HISS+SOC predicts that the (110) surface plane of Na₄InBr₅ in I4/m (d_slab = 13.5 Å) has a computed Eg^dir of 3.675 eV.
GW (G0W0@PBE) predicts that a (001) film of Tl2ZrBr6 (about 12 Å thick (on the ordered crystal's own axes), with I for the outermost Br) has a computed Eg^dir of 4.404 eV.
DFT-HSE06 gives the (112̄0) surface plane of CsRbLa₂O₄ in P6̄m2 (d_slab = 7.4 Å) a computed Eg^dir of 2.695 eV.
sX-LDA gives the (11-20) surface of MgCuP in P63mc (11.8 Å film) (remark: doubtful: the cells may differ in a second way, such as a distortion that only some of them made, so their differences needn't come from the stated change) a computed Eg^dir of 0.916 eV.
HISS gives RbSb₂ in C2/m a computed Eg^dir of 1.431 eV.
DFT-HSE06 predicts that a (010) slab of MgCdHgS₃ (~8 Å thick ({100} of the parent tetragonal lattice), outermost S replaced by Se) has a computed Eg^dir of 2.134 eV.
DFT-HSE06 predicts that HfFe₄Ge₆ in I4̄2m has a computed Eg^dir of 0.892 eV.
HISS predicts that the (100) surface plane of Na₂ZnSiSe₄ in I4̄ (d_slab = 16.6 Å) has a computed Eg^dir of 3.682 eV.
DFT-HSE06 gives the (100) surface of K2CdSiTe4 in I-42m (4.2 Å film) a computed Eg^dir of 2.747 eV.
TASK gives the (112̄0) surface plane of ScIn₂N₃ in P3m1 (d_slab = 7.0 Å) a computed Eg^dir of 1.849 eV.
Experiment gives bulk Ba2CdTeO6 (I4/m) a band gap of 3.3 eV (powder, diffuse reflectance). DFT-HSE06 predicts that the (110) surface plane of double perovskite Ba₂CdTeO₆ (d_slab = 5.9 Å) has a computed Eg^dir of 2.448 eV.
HSE12 gives β-PtO₂ a computed Eg^dir of 2.794 eV.
DFT (LDA) predicts that CsClF in I4/mmm has a computed Eg^dir of 3.204 eV.
HSE12s gives the (010) surface plane of Fr₂Zn₂Te₃ in C2/m (d_slab = 11.2 Å) (remark: doubtful: the cell's symmetry or starting geometry may have kept it from a lower structure) a computed Eg^dir of 2.140 eV.
In experiments on Sb2SSe2 (alloy, Pnma), the band gap is 1.25 eV (nanostructure, optical absorption). PBEsol+D3 gives a sheet of Sb2SSe2 in R3m (2 layers) a computed Eg^dir of 0.347 eV.
DFT (LDA) predicts that the (010) surface plane of CsHg₂GaSe₄ in I222 (d_slab = 12.4 Å) has a computed Eg^dir of 1.734 eV.
DFT-HSE06 predicts that the (100) surface plane of BaSrCa₂Sb₂O in I4mm (d_slab = 9.6 Å) has a computed Eg^dir of 0.670 eV.
HISS predicts that the (010) surface of Ca5As4P4 in C2/m (12.1 Å film) has a computed Eg^dir of 2.288 eV.
DFT-r2SCAN gives Li3NbO4 in I4/mmm a computed Eg^dir of 1.661 eV.
HSEsol gives the (110) surface of LiCdBO3 in P-1 (4.4 Å film) a computed Eg^dir of 4.045 eV.
DFT (LDA) gives a two-dimensional (2D) nanosheet of PdSnSe₄ in P2/m (1 monolayer) a computed Eg^dir of 0.670 eV.
HISS predicts that the (101̄1) surface plane of BaCaBiBr in R3̄m (d_slab = 9.0 Å) has a computed Eg^dir of 2.291 eV.
DFT-r2SCAN predicts that RbCaCl3 in R3c has a computed Eg^dir of 6.008 eV.
HISS predicts that the (112̄0) surface plane of SrPtO₃ in R3̄ (d_slab = 11.1 Å) has a computed Eg^dir of 3.029 eV.
DFT-HSE06 predicts that the (010) surface of Li5NBr2 in Immm (9.0 Å film) has a computed Eg^dir of 2.038 eV.
DFT-HSE06 gives the (112̄0) surface plane of NaSe in P6₃/mmc (d_slab = 9.3 Å) a computed Eg^dir of 1.723 eV.
HSE12s+SOC predicts that the (010) surface of ZnBi2O4 in C2/m (3.4 Å film) has a computed Eg^dir of 3.450 eV.
HISS predicts that the (112̄0) surface plane of RbLi₂YCl₆ in R3̄ (d_slab = 6.5 Å) has a computed Eg^dir of 6.814 eV.
HSE12s gives the (100) surface of HCdOF in Pmn21 (12.1 Å film) a computed Eg^dir of 4.214 eV.
HSE03 gives the (100) surface plane of ScIn₃AlN₅ in Imm2 (d_slab = 3.4 Å) a computed Eg^dir of 1.802 eV.
sX-LDA predicts that the (100) surface plane of CsBr₂ in I4/mmm (d_slab = 12.2 Å) has a computed Eg^dir of 2.224 eV.
GW (G0W0@r²SCAN) predicts that Hf₂S₃Se in Pm has a computed Eg^dir of 1.889 eV.